First-principles data

Calculations on Sc10InGaN12 in C2/m with DFT-PBE yield an atomic volume of 11.5 Å^3/atom.
Experiment gives Ru (P63/mmc) a volume of 13.57 Å³/atom (diffraction). Calculations on face-centered cubic ruthenium with DFT-PBEsol yield an atomic volume of 13.4 Å^3/atom.
Calculations on ordered Sc1.5Al1.5BN4 in #6 with PET-OMat-S (machine-learned potential) yield an atomic volume of 10.9 Å^3/atom.
With DFT-PBEsol, we obtain for In2Ga3AlSb5As in #8 an atomic volume of 29.5 Å^3/atom.